| Crystal | Space group | Case | Theory | Result | experiment |
|---|---|---|---|---|---|
| rhombohedral Bi2SrO4 | R-3m, No. 166 | - | rVV10 | mean atomic volume 20 Å³/atom | - |
| cubic InKCs2Cl6 | Fm-3m, No. 225 | - | r2SCAN meta-GGA | mean atomic volume 33 Å³/atom | - |
| trigonal In3GaAs4 | P-3m1, No. 164 | - | r2SCAN meta-GGA | mean atomic volume 22 Å³/atom | - |
| rhombohedral GaIn3PSb3 | R3m, No. 160 | - | HSE06 hybrid DFT | mean atomic volume 31 Å³/atom | - |
| β-NaS | - | - | DFT-LDA | ΔH_f -0.9 eV atom⁻¹ | formation enthalpy = -398 kJ/mol for Na2S2 (powder, 298.15 K, experimental value quoted from the National Bureau of Standards tables) |
| MoRh6Sn | P4/mmm | - | PET-OMAD-S (machine-learned potential) | elastic modulus C44 169.7 GPa; Poisson's ratio ν_H in the Hill approximation 0.274; longitudinal sound speed in the polycrystalline material 5.886 km/s; transverse elastic wave velocity in the polycrystal 3.286 km/s; Debye temperature from elastic constants 448.9 K | - |
| delafossite CuScO2 | R-3m, No. 166 | - | rigid-ion Morse (force field) | mean atomic volume 13 Å³/atom | volume = 12.75 Å³/atom (diffraction) |
| hexagonal Pt | P63/mmc, No. 194 | - | DFT-LDA | (ρλ)_ab 3.721 10⁻¹⁶ Ω m²; (ρλ)_c 8.446 10⁻¹⁶ Ω m² | - |
| hexagonal AgTi4SiN2 | P-6m2, No. 187 | - | r2SCAN+SOC | near-Fermi-level density of states (DOS, window half-width ≈ 0.2 eV) 0.423 states/eV per atom | - |
| orthorhombic PbAg3Ba | Fmm2, No. 42 | - | HSE06 hybrid DFT | calculated E_g 0.0 eV | - |
| monoclinic CuYTe2 | Cm, No. 8 | - | PET-MAD-S 1.6 (machine-learned potential) | highest Γ-point phonon frequency of the simulation cell 187.0 cm-1 | - |
| rhombohedral SrBaKRbBr6 | R3, No. 146 | - | r2SCAN meta-GGA | volumetric mass density 3.288 g/cc; nearest-neighbor distance averaged over all atoms 3.130 Å; lattice parameter along the a axis 8.294 Å; c-axis lattice parameter 21.08 Å; mean Br-site bond distance (CN = 4) 3.275 Å | - |
| orthorhombic AgLiPd2Nb2 | Amm2, No. 38 | in the unit cell of Zr2Pd2LiAg | DFT (PBEsol) | calculated E_g 0.0 eV | - |
| monoclinic Li2B2STe2Se | C2, No. 5 | - | r2SCAN meta-GGA | mean atomic volume 20 Å³/atom | - |
| orthorhombic AlIn4As5 | Imm2, No. 44 | - | DFT (PBEsol) | G_Hill 28.68 GPa; Hill-averaged Young's modulus 73.93 GPa; Poisson's ratio ν_H in the Hill approximation 0.289; Vickers hardness H_V from an empirical formula 4.331 GPa; longitudinal sound speed in the polycrystalline material 4.272 km/s; transverse elastic wave velocity in the polycrystal 2.328 km/s | - |
| orthorhombic SnZrO4 | Cmmm, No. 65 | 1:1 superlattice | DFT (PBEsol) | highest Γ-point phonon frequency of the simulation cell 744.0 cm-1 | - |